Computed values

Crystal	Space group	Case	Functional	Remark	Result	measured
intermetallic Sr$_2$CuGa	#160	point defect Ca$_{Sr}$ (site 1 of 2), 1 out of 14	PBEsol	-	density of states N(E) averaged over approximately E$_F$ ± 0.4 eV 0.803 states/eV per atom	-
intermetallic Sc$_3$NiAl$_5$	#157	neutral point defect V$_{Al}$ (9-fold site), 27 atoms per supercell	AM05	-	density of states N(E) averaged over approximately E$_F$ ± 0.4 eV 0.474 states/eV per atom	-
chalcopyrite zinc tin diphosphide	-	point defect Mo$_{Sn}$, 1 out of 10	HSE06	-	calculated largest spacing between adjacent energy levels near the Fermi level 1.401 eV; calculated HOMO-LUMO gap 1.401 eV; net magnetic moment of the simulation cell (spin only) 2 Bohr magnetons; maximum spin magnetic moment on a single atom 1.360 Bohr magnetons	undoped ZnSnP2 (I-42d): band gap = 1.62 eV
intermetallic Pt$_2$Pd$_2$Sn	-	(100)-oriented slab, ~9 Å thick ({100} of the parent tetragonal lattice), outermost Pd replaced by Cu	HSE06	-	density of states N(E) averaged over approximately E$_F$ ± 0.2 eV 0.305 states/eV per atom	-
Zr10Ga3Sb3	P-62m	neutral Zr vacancy (8-fold site), 32-atom cell, from the pure elements	mBEEF	doubtful: it includes the strain energy of another functional's geometry	defect formation energy 2.45 eV	-
lanthanum copper phosphide LaCu$_2$P$_2$	#139	(100) surface plane, film 7.7 angstroms in thickness	LDA	-	density of states N(E) averaged over approximately E$_F$ ± 0.2 eV 0.326 states/eV per atom	-
Ga3AlN4	R3m	neutral Ga vacancy (site 2 of 3), 32-atom cell	r2SCAN	doubtful	calculated largest spacing between adjacent energy levels near the Fermi level 0.674 eV	Ga3AlN4 (alloy, P63mc): band gap = 3.95 eV (film, 106 nm, 300 K, spectroscopic ellipsometry)
intermetallic Ti$_2$CrIr	#225	(110) surface plane, film 8.6 angstroms in thickness	r2SCAN	-	calculated band gap 0.00 eV	-
cobalt nickel silicide CoNi$_3$Si$_4$	#146	neutral point defect Ni$_{Si}$ (next to 2 Co, 5 Ni and 6 Si), 32 atoms per supercell	r2SCAN	-	density of states N(E) averaged over approximately E$_F$ ± 0.4 eV 0.338 states/eV per atom	-
SrAuZnSi2	I-4m2	-	SevenNet-l3i5 (machine-learned potential)	-	bulk modulus K 74 GPa	-
intermetallic LaPt	#225	(110) surface plane, film 4.2 angstroms in thickness	r2SCAN	-	average nearest-neighbor distance ⟨d$_{NN}$⟩ 2.806 Å; distance between the top and bottom atomic planes of the slab 2.069 Å; closest atom–atom distance 2.806 Å	-
intermetallic PtCoCu$_2$Al$_4$	#139	-	rVV10	-	mean atomic volume 13.4 Å³ per atom	-